Calculated properties

Task: estimate the DFT (PBEsol) result for HfTaNbC$_3$ (11-20) (P3m1, No. 156) (6.4 Å film).
Answer: electronic DOS in a window of about ±0.2 eV centered on the Fermi energy 0.409 states/eV per atom

Task: estimate the DFT (r2SCAN) result for a neutral phosphorus-on-indium antisite defect in ordered Al$_{0.25}$In$_{0.75}$P (P-43m, No. 215) (32-atom cell, from the pure elements).
Answer: formation energy E$_f$ 2.8 eV

Task: estimate the DFT (PBE) result for PbSnCl$_4$ (Pmn2$_1$, No. 31).
Answer: length of lattice vector a 4.463 angstrom, unit-cell parameter b 7.929 angstrom, ρ 4.502 g/cc, average nearest-neighbour interatomic distance 2.765 angstrom and average distance from Sn to its 7 nearest neighbors 3.026 angstrom

Q: What does DFT (PBEsol) give for ordered Ga$_{0.6}$Al$_{0.4}$Sb (100) (Imm2, No. 44) (6.5 Å film)?
A: The calculated band gap E$_g$ is 0.0 eV.
As measured, Ga0.6Al0.4Sb (alloy, F-43m) has a band gap of 1.16 eV (300 K, cast ingot, p-type 8.6e17 to 2.8e18 cm-3, optical).

Q: What does rev-vdW-DF2 give for the (110) surface of Hf2CN (P4/mmm) (6.8 Å film)?
A: The vacuum work function is 3.1 eV.

Q: What does RPBE give for an isolated sheet of HfTe$_5$ (remark: doubtful: the k-points may have missed a band edge, or a crossing of bands)?
A: The conduction band minimum below the vacuum level is 4.2 eV.

Q: What does DFT (PBE) give for Bh CoPt (P-6m2, No. 187) (remark: doubtful: it includes the strain energy of another functional's geometry)?
A: The ΔE$_f$ is 0.0 eV atom⁻¹.
In experiments on CoPt (P4/mmm), the formation enthalpy is -25 kJ/mol (thermochemical compilation).

Q: What does DFT (PBEsol) give for Ag$_3$Al (100) (Pmmn, No. 59) (4.6 Å film) (remark: doubtful)?
A: The electronic DOS in a window of about ±0.2 eV centered on the Fermi energy is 0.460 states/eV per atom.

Q: What does DFT (PBE) give for ordered LiCl$_{0.5}$Br$_{0.5}$ (11-20) (P3m1, No. 156) (4.0 Å film)?
A: The conduction band minimum below the vacuum level is 1.9 eV.

Task: estimate the DFT (LDA) result for MnFe$_5$Se$_6$ (P-3m1, No. 164).
Answer: electronic DOS in a window of about ±0.4 eV centered on the Fermi energy 1.065 states/eV per atom, spin polarization near E$_F$ -3.24 % and highest spin magnetic moment among all atomic sites 2.432 Bohr magnetons

Task: estimate the DFT (LDA) result for a thin (001)-oriented layer of NiSi (about 8 Å thick, with Al for the outermost Si).
Answer: calculated band gap E$_g$ 0.0 eV

Task: estimate the DFT (PBEsol) result for ordered Mg$_{0.5}$Zn$_{0.5}$O (11-20) (P3m1, No. 156) (4.9 Å film).
Answer: average nearest-neighbour interatomic distance 1.906 angstrom, distance between the top and bottom atomic planes of the slab 3.295 angstrom and smallest interatomic separation 1.865 angstrom